Calculated properties

crystal, space group, case, functional, remark, result, experiment
Cu2HgIn2Se3S2, Cm, -, DFT (LDA), doubtful: it includes the strain energy of another functional's geometry, formation energy -0.4 eV per atom, -
Ta4Nb2Mo3W3, I4/mmm, -, MS0, -, DOS within ~0.4 eV of E_F 0.693 states/eV per atom; alloy formation enthalpy from the P4/mmm parent compounds Ta2NbMo3 and Ta2NbW3 -1.407 meV/atom, -
SrAg2P2, I4/mmm, -, DFT-PBEsol, -, minimum optical phonon frequency ω_min at the Γ point (imaginary modes negative) 42.81 1/cm, -
BSi2As, I-42d, -, DFT (LDA), -, Voigt–Reuss–Hill shear modulus 86.31 GPa; Hill Young's modulus E_H 207.5 GPa; elastic constant C11 205.2 GPa; elastic constant C12 71.07 GPa; elastic constant C13 73.65 GPa; elastic constant C33 198.7 GPa, -
MgY2ScO, P4/mmm, -, DFT (r2SCAN), doubtful, lattice parameter c 4.424 Å, -
FeCoNi2, P4/mmm, -, DFT (r2SCAN), -, magnetization M 1.5 μB/atom, -
Pt6SiGe3, C2/m, "+1.6% uniaxial strain along [100], other dimensions held", hybrid DFT (HSE06), -, computed energy gap 0.0 eV, -
KAgZrF6, P312, -, DFT (r2SCAN), doubtful: two programs disagree under PBEsol, lattice parameter c 5.213 Å, -
Cs3KRb2Au3Br3, Cm, -, PET-MAD-S 1.6 (machine-learned potential), -, bulk modulus B_0 11 GPa, -
AgNa2BiBr6, R3, -, DFT (r2SCAN), -, electron band mass 0.77 m0, -
MgCdSSe, R3m, -0.75% biaxial strain in the (0001) plane, DFT (r2SCAN), -, minimum optical phonon frequency ω_min at the Γ point (imaginary modes negative) 53.00 1/cm; mean phonon thermal conductivity κ_ph at a temperature of 300 K 9.631 W m-1 K-1; lattice thermal conductivity κ_⊥ (normal to c) at 300 K 10.62 W m-1 K-1; c-axis lattice thermal conductivity at 300 K 7.646 W m-1 K-1; Tr(κ_L)/3 at 300 K with zero isotopic mass variance 9.967 W m-1 K-1, -
Y2CuZnSb2O2, P-4m2, -, DFT-PBEsol, -, minimum optical phonon frequency ω_min at the Γ point (imaginary modes negative) 60.39 1/cm, -
CdHgZn2S4, Cm, -1.5% uniaxial strain along [010], sX-LDA, -, computed energy gap 1.7 eV, -
Li4Si2SeS5, P1, -, DFT (LDA), doubtful, electron band mass 0.49 m0, -
Li2GeI4, C2/m, on the lattice of Li2SnI4, DFT (r2SCAN), -, average nearest-neighbor distance 2.838 Å; average Ge-site bond length (6 nearest neighbors) 3.081 Å, -
cubic double perovskite Ba2MgWO6, -, -, PET-OMAD-S+D3(BJ) (machine-learned potential), -, V/N 13 Å³/atom, volume 13.32 Å³/atom (diffraction)
Cd5S4Te, P3m1, -, Stillinger-Weber (force field), -, Voigt–Reuss–Hill shear modulus 34.71 GPa; Hill Young's modulus E_H 86.79 GPa; elastic constant C11 106.2 GPa; elastic constant C12 35.96 GPa; elastic constant C13 31.73 GPa; elastic constant C33 110.3 GPa, -
V2Cu2C, R-3m, -, rMS-RPBEl, -, DOS within ~0.2 eV of E_F 0.760 states/eV per atom, -
AlPt, P4/mmm, -, HSEsol, -, V/N 14 Å³/atom, -
CoPd3Ni8, C2/m, -, DFT-PBEsol, -, alloy formation enthalpy from the I4/mmm parent compounds CoNi2 and PdNi2 21.87 meV/atom; isotropic Poisson ratio (VRH) 0.312; longitudinal wave velocity of the polycrystalline aggregate 5.836 km/s; polycrystalline transverse sound velocity 3.051 km/s; Debye temperature (elastic) 449.5 K, -
Bi4O7, P-1, -2% biaxial strain in the (001) plane, DFT-PBEsol, -, computed lowest direct band-gap energy E_dir 1.166 eV, unstrained Bi4O7 (P-1): band gap 1.89 eV (optical gap quoted from earlier work)
SrCuGe, P6_3/mmc, -, hybrid DFT (HSE06), -, minimum optical phonon frequency ω_min at the Γ point (imaginary modes negative) 67.23 1/cm, -
Cs3RbNa2Sb2, P3m1, -, SG4, -, bulk modulus B_0 12 GPa, -
InGa2AlAs4, Amm2, -, DFT (r2SCAN), -, highest Gamma-point phonon wavenumber of the calculated cell 353.0 1/cm, -